DFT results

Task: estimate the HSE06@PBE result for LuAgPF (R3m).
Answer: calculated E$_{g}$ (direct) 1.563 eV

Q: What does LDA give for cubic Sn (Fm$\bar{3}$m, no. 225)?
A: The electronic DOS in a window of about ±0.2 eV centered on the Fermi energy is 0.508 states/eV per atom and the mean magnitude of the group velocity on the Fermi surface is 15.71 10⁵ m/s.

Task: estimate the PBE result for trigonal Pd$_{6}$Si$_{2}$Ge (P3, no. 143).
Answer: electronic DOS in a window of about ±0.4 eV centered on the Fermi energy 0.206 states/eV per atom

Task: estimate the MACE-MPA-0 (machine-learned potential) result for orthorhombic Ga$_{5}$NSb$_{4}$ (Imm2, no. 44).
Answer: volume 25.5 A^3/atom

Q: What does optB88-vdW give for InGaS2 (P-3m1)?
A: The lowest zone-center optical phonon frequency (negative if imaginary) is 20.04 1/cm.

Q: What does PBEsol give for alpha-MnTe (P63/mmc) (remark: not the ground state)?
A: The magnetic moment per atom is 2.04 μB per atom.

Q: What does r²SCAN give for monoclinic ordered Ta$_{0.25}$Nb$_{0.75}$Se$_{2}$ (P2/m, no. 10) (under biaxial strain of +1.5% in the (100) plane, other dimensions fixed)?
A: The electronic DOS in a window of about ±0.4 eV centered on the Fermi energy is 0.625 states/eV per atom, the energy difference ΔE with respect to the unstrained lattice is 5.761 meV atom⁻¹ and the mean in-plane stress (negative in compression) is 2.651 GPa.

Q: What does PBE give for orthorhombic MoW$_{2}$S$_{6}$O$_{3}$ (Cmmm, no. 65) (external pressure of 3 GPa)?
A: The electronic DOS in a window of about ±0.4 eV centered on the Fermi energy is 0.303 states/eV per atom.

Task: estimate the PBEsol result for WVO4 (Cmmm).
Answer: electronic DOS in a window of about ±0.2 eV centered on the Fermi energy 0.500 states/eV per atom, spin polarization near E$_{F}$ 47.66 % and largest single-site spin moment (m$_{max}$) 1.574 μB

Q: What does PBE give for tetragonal Ga5CoTb (P4/mmm, No. 123) (+2.4% (100) biaxial strain)?
A: The electronic DOS in a window of about ±0.2 eV centered on the Fermi energy is 0.954 states/eV per atom, the spin polarization near E$_{F}$ is -68.43 %, the largest single-site spin moment (m$_{max}$) is 5.728 μB, the energy difference ΔE with respect to the unstrained lattice is 11.12 meV atom⁻¹ and the mean in-plane stress (negative in compression) is 4.002 GPa.

Task: estimate the AM05 result for nickeline (NiAs) (P63/mmc) (at 2.5 GPa).
Answer: volume 13.5 A^3/atom
When NiAs (P63/mmc) at ambient pressure is measured, the volume is 14.07 Å³/atom (diffraction).

Q: What does PBEsol give for w-BN (P6$_{3}$mc, no. 186) (+1.5% biaxial strain parallel to (0001))?
A: The energy difference ΔE with respect to the unstrained lattice is 8.533 meV atom⁻¹ and the mean in-plane stress (negative in compression) is 15.15 GPa.

Q: What does PBE give for tetragonal Fe$_{4}$CrAs$_{2}$ (P4$_{2}$/mnm, no. 136)?
A: The volume is 13.1 A^3/atom.

Task: estimate the PBE result for wurtzite InP (external pressure of 0.5 GPa).
Answer: unit-cell parameter a 4.199 Å, c-axis length 6.890 Å, theoretical density 4.602 g/cm³ and average nearest-neighbor distance ⟨d$_{NN}$⟩ 2.573 Å
Measurements on InP (P63mc) find a = 4.142, c = 6.801 Å (nanostructure, X-ray diffraction). Measurements on InP (sphalerite, F-43m) at ambient pressure find a density of 4791 kg/m³, or 4.791 g/cm³.

Task: estimate the PBE result for trigonal VZrHfN$_{3}$ (P3m1, no. 156) (same cell size and shape as HfZrTiN$_{3}$).
Answer: electronic DOS in a window of about ±0.2 eV centered on the Fermi energy 0.534 states/eV per atom

Task: estimate the PBEsol result for rhombohedral AlScLuYO$_{6}$ (R3, no. 146) (same cell size and shape as LuInScAlO$_{6}$).
Answer: conduction-band effective mass 2.02 m_0